Simulation summary

When wurtzite ZnTe (P63mc) (+1.5% biaxial strain in the (11-20) plane) is calculated with PBEsol, the average volume per atom is 28.3 A^3/atom. As measured, unstrained ZnTe (P63mc) has a volume of 27.59 Å³/atom (diffraction). When UCoGa5 (No. 123) (+1% [001] uniaxial strain) is calculated with PBEsol, the average volume per atom is 16.5 A^3/atom. Measurements on unstrained UCoGa5 (P4/mmm) find a volume of 17.24 Å³/atom (diffraction). We ran r2SCAN+D3(BJ) on C14H4Se12 (No. 2) and found that its average volume per atom is 17.2 A^3/atom. When AlY (Pm-3m) is calculated with PBEsol, the average volume per atom is 22.6 A^3/atom. We ran SCAN+rVV10 on Pd3Sn (P63/mmc) and found that its average volume per atom is 15.8 A^3/atom. In experiments on Pd3Sn (Pm-3m), the volume is 15.61 Å³/atom (diffraction). When NpIn3 (No. 221) is calculated with SevenNet-l3i5 (machine-learned potential), the average volume per atom is 25.0 A^3/atom. We ran r2SCAN on C40 NbSi2 (P6222) and found that its average volume per atom is 14.6 A^3/atom. Experimentally, NbSi2 (P6222) has a volume of 14.60 Å³/atom (diffraction). We ran rVV10 on NbMn2Te6 (C2/m) (+0.8% biaxial strain in the (010) plane) and found that its average volume per atom is 27.0 A^3/atom. When GdPd2Si2 (No. 139) is calculated with HSE06, the average volume per atom is 17.2 A^3/atom. We ran r2SCAN on La6Bi3PTe2 (No. 12) and found that its average volume per atom is 34.4 A^3/atom. We ran MACE-MPA-0 (machine-learned potential) on Zr3MnPd4 (No. 123) and found that its average volume per atom is 17.6 A^3/atom. We ran vdW-DF3-opt2 on Pb4Cu4TeSSe4 (P-1) and found that its average volume per atom is 23.1 A^3/atom. When Ti4GeN2 (No. 63) (+1.5% [100] uniaxial strain) is calculated with PET-OMat-S (machine-learned potential), the average volume per atom is 12.5 A^3/atom. When MgZnSSe (Pm) (-1.6% biaxial strain in the (001) plane) is calculated with r2SCAN, the average volume per atom is 22.3 A^3/atom. When K5HCl4 (R-3m) is calculated with r2SCAN, the average volume per atom is 29.6 A^3/atom. We ran r2SCAN on InGaAl3Sb5 (No. 8) (-0.8% biaxial strain parallel to (001)) and found that its average volume per atom is 30.2 A^3/atom. When Al2SnSe (No. 122) (at 4 GPa) is calculated with BEEF-vdW, the average volume per atom is 26.0 A^3/atom. We ran PET-OMat-S (machine-learned potential) on Ca3PbSe4 (No. 139) and found that its average volume per atom is 27.5 A^3/atom. We ran r2SCAN on Sc2Pd3Ag (No. 99) (+1% biaxial strain parallel to (001)) and found that its average volume per atom is 17.5 A^3/atom. When PtPd2Cu9 (P4/mmm) (-2% uniaxial strain along [100]) is calculated with EAM (force field), the average volume per atom is 12.3 A^3/atom. When NdRh6Ge4 (No. 187) (at 16 GPa) is calculated with r2SCAN, the average volume per atom is 14.6 A^3/atom. When Sc2Rh4ZnAl (P4/mmm) is calculated with vdW-DF3-opt1, the average volume per atom is 14.6 A^3/atom. We ran PBEsol on MnFe3Co3Pt (No. 99) (-1% biaxial strain parallel to (001)) (remark: not the ground state) and found that its average volume per atom is 11.5 A^3/atom. We ran r2SCAN on Ga6AlN3Sb4 (R3m) and found that its average volume per atom is 20.9 A^3/atom.